Calculated properties

crystal & space group & case & observed & method & remark & result \\
\hline
Na2SrO2 & P-3m1 & - & - & BLYP & - & bulk modulus K 60 GPa \\
ClIn & Fm-3m & - & ClIn (phase not stated): density = 4.19 g/cm³ (cubic) & HSE06 hybrid DFT & - & mass density 3.694 g/cm^3; mean nearest-neighbour distance 3.232 Å; unit-cell parameter a 6.465 Å; average distance from the Cl site to its 6 nearest neighbors 3.232 Å \\
AuCu2Al & P21/m & - & - & PET-OMAD-S (machine-learned potential) & - & Debye temperature from elastic constants 237.4 K \\
Ga2Al4P5As & P3m1 & -4.5% biaxial strain in the (0001) plane & - & PET-OMAD-S (machine-learned potential) & - & volume per atom 19.4 Å^3/atom \\
Ti2Sn & P63/mmc & - & - & HSE06 hybrid DFT & - & ΔH$_{f}$ -0.38 eV per atom \\
Ca$_{2}$O$_{4}$Ti & I4/mmm & - & - & AM05 & - & hole effective mass (harmonic mean over directions) 1.356 m_0 \\
HgRuBa$_{2}$N & P4/mmm & - & - & DFT (PBEsol) & - & average DOS within approximately ±0.2 eV of the Fermi level 0.508 states/eV per atom \\
NiPdScZn & F-43m & - & - & r2SCAN meta-GGA & - & ΔH$_{f}$ -0.58 eV per atom \\
CsRbPb2Br6 & P4/mmm & +2.4% shear strain between [110] and [001] & - & DD-RSH-CAM & doubtful: the k-points may have missed a band edge, or a crossing of bands & computed minimum vertical band gap 2.914 eV \\
IrKS$_{2}$ & R-3m & - & - & LMBJ & - & electron band mass 0.56 m_0 \\
CuNi & Pm-3m & - & - & MS-B86bl & - & average DOS within approximately ±0.2 eV of the Fermi level 1.442 states/eV per atom; average band velocity magnitude at E$_{F}$ 2.024 10⁵ m/s; near-E$_{F}$ spin polarization -58.81 %; maximum atom-resolved spin moment 0.228 μB \\
FePdS$_{2}$ & P-6m2 & at 8 GPa & - & HISS & doubtful & near-E$_{F}$ spin polarization 63.52 %; maximum atom-resolved spin moment 3.062 μB \\
Au$_{3}$CoNi$_{3}$ & Imm2 & - & - & EAM (force field) & - & bulk modulus K 145 GPa \\
Co$_{4}$Mn$_{3}$Pb & P4/mmm & - & - & SOGGA & - & average DOS within approximately ±0.2 eV of the Fermi level 0.706 states/eV per atom; near-E$_{F}$ spin polarization 93.16 %; maximum atom-resolved spin moment 3.035 μB \\
Y3Li4Ge4 & Immm & on the lattice of Y3Cu4Ge4 & - & r2SCAN meta-GGA & - & average DOS within approximately ±0.4 eV of the Fermi level 0.213 states/eV per atom; Voigt–Reuss–Hill shear modulus 62.86 GPa; aggregate Young's modulus Y (VRH) 151.4 GPa; ν$_{H}$ 0.204; polycrystalline longitudinal sound velocity 5.787 km/s; transverse wave speed c$_{T}$ in a polycrystalline solid 3.529 km/s \\
O$_{3}$SrTi & Amm2 & - & - & DFT (PBEsol) & doubtful & min. NN distance for Ti 1.903 Å \\
AuCu$_{5}$Ge$_{2}$Mg$_{8}$ & C2/m & - & - & r2SCAN meta-GGA & - & average DOS within approximately ±0.4 eV of the Fermi level 0.267 states/eV per atom \\
Cu$_{5}$Ru & Cmmm & at 5 GPa & - & SevenNet-l3i5 (machine-learned potential) & - & volume per atom 12.0 Å^3/atom \\
Ni$_{3}$Pb$_{4}$PdPt$_{4}$ & I4mm & +1.5% biaxial strain in the (100) plane & - & PET-OMat-S (machine-learned potential) & - & strain energy per atom 1.382 meV/atom; half-trace of the in-plane stress tensor (compression negative) 0.709 GPa \\
SrSbVO5 & P-1 & -3% biaxial strain in the (100) plane, other dimensions held & - & r2SCAN meta-GGA & - & electron band mass 2.51 m_0 \\
MoRh$_{10}$V & Imm2 & - & - & r2SCAN meta-GGA & - & computed band-gap energy 0.00 eV \\
Ba2WCuO6 & I4/mmm & +2% biaxial strain in the (001) plane & unstrained Ba2WCuO6 (I4/m): volume = 13.37 Å³/atom (diffraction) & SevenNet-0 (machine-learned potential) & - & volume per atom 14.3 Å^3/atom \\
SeZn & P4$_{2}$/mnm & +1.5% biaxial strain in the (100) plane & unstrained SeZn (zincblende, F-43m): hole mass = 0.6 m_e & DFT-LDA & - & hole effective mass (harmonic mean over directions) 0.350 m_0 \\
Ga2SeS & R3m & +1% biaxial strain in the (0001) plane & - & rev-vdW-DF2 & - & volume per atom 23.7 Å^3/atom \\
OSr$_{2}$Te & P4/nmm & - & - & PET-OMAD-S+D3(BJ) (machine-learned potential) & - & volume per atom 25.2 Å^3/atom \\
ilmenite-type O$_{3}$SiZn & R-3 & +1% biaxial strain in the (10-10) plane & - & SG4 & - & electron band mass 0.34 m_0 \\
ordered Si$_{0.5}$Ge$_{0.5}$S$_{2}$ & I-4 & -1% biaxial strain in the (100) plane & - & DFT-LDA & - & computed minimum vertical band gap 2.602 eV \\
H4Hg2N2BrCl & Pmm2 & -2.4% biaxial strain in the (001) plane & - & M11-L & - & computed minimum vertical band gap 2.928 eV \\
CuInSn$_{6}$ & R-3 & - & - & SevenNet-l3i5 (machine-learned potential) & doubtful: it relaxed to a cell whose proportions differ from the given one's by over 8%; without LO-TO splitting & ω$_{max}$(Γ) 150 1/cm \\
HfTe$_{6}$VZr & Cm & spins alternating (010) planes & - & r2SCAN+D3(BJ) & - & computed band-gap energy 0.00 eV \\
GaGePt$_{6}$ & I-42m & - & - & PET-OMat-S (machine-learned potential) & - & volume per atom 15.5 Å^3/atom \\
Sc2Se & P-3m1 & - & - & vdW-DF-C09 & - & average DOS within approximately ±0.2 eV of the Fermi level 0.988 states/eV per atom \\